Simulation summary

| Compound | Space group | System | Theory | Result | measured |
|---|---|---|---|---|---|
| Lu₂AlSi₂ | No. 71 | - | AM05 | density of states within about 0.2 eV of the Fermi level 0.446 states/eV per atom | - |
| Sc2Se2Te | Immm | -0.5% biaxial strain in the (001) plane | HSE06 | mean electron effective mass 0.52 electron masses | - |
| Cu₉Ni₂Au | No. 123 | - | MACE-MPA-0 (machine-learned potential) | formation energy 0.00 eV per atom | - |
| PbZrS3 | Pm-3m | - | PBEsol | formation energy -0.92 eV per atom | - |
| WMoRuCu | Pmm2 | at 2.5 GPa | r2SCAN | lattice constant a 2.750 Å; lattice constant b 4.338 Å; lattice constant c 4.726 Å; density 13.09 g/cm³; mean distance to the nearest neighbour 2.666 Å; shortest distance from W to its first shell of neighbours 2.697 Å | - |
| Si₂C₃ | No. 74 | +1.6% (010) biaxial strain | r²SCAN+D3(BJ)-ATM | volume 11.3 Å³ per atom | - |
| Co₇Al | No. 225 | +2.25% (001) biaxial strain, out-of-plane dimension fixed | MEAM (force field) | energy relative to the unstrained cell 15.33 meV/atom; mean in-plane stress, positive in tension 8.657 GPa | - |
| NbNi2 | Fd-3m | - | PBEsol+DMFT | calculated band gap 0.00 eV | - |
| Ca₃Sn₂O₇ | No. 139 | - | HSE06 | calculated smallest direct gap 4.607 eV; hole mass (harmonic mean over directions) 1.186 m_e | - |
| LiTlBr₂Cl₂ | No. 8 | - | HSE06+D3 | calculated band gap 2.61 eV | - |
| Ti₂ZrMoSe₈ | No. 12 | -1.5% (100) biaxial strain | r²SCAN+rVV10 | density of states within about 0.4 eV of the Fermi level 0.314 states/eV per atom; spin polarisation near the Fermi level 39.18 %; largest spin moment on one atom 1.520 μB; energy relative to the unstrained cell 4.264 meV/atom; mean in-plane stress, positive in tension -2.032 GPa | - |
| Fe3Au5 | P2/m | on the lattice of Fe3Ir5 | PBEsol+DMFT | largest lasting moment of a d shell in the paramagnet 2.433 μB; largest instantaneous moment of a d shell 2.635 μB | - |
| MgNi₂B₂ | No. 139 | - | HSE06 | density of states within about 0.2 eV of the Fermi level 0.419 states/eV per atom; shear modulus (Hill average) 81.51 GPa; Young's modulus (Hill average) 214.4 GPa; elastic constant C11 254.7 GPa; elastic constant C12 162.5 GPa; elastic constant C13 150.7 GPa | - |
| zinc metasilicate (ZnSiO₃) | No. 63 | - | PBEsol | volume 8.4 Å³ per atom | ZnSiO3 (C2/c): volume = 11.05 Å³/atom (diffraction) |
| Ba2YZrO6 | C2/m | +2.25% biaxial strain in the (010) plane, other dimensions held | r2SCAN | density of states within about 0.2 eV of the Fermi level 0.955 states/eV per atom; energy relative to the unstrained cell 12.98 meV/atom; mean in-plane stress, positive in tension 5.939 GPa | - |
| NbWCN | P3m1 | at 3 GPa | PBEsol | volume 10.5 Å³ per atom | - |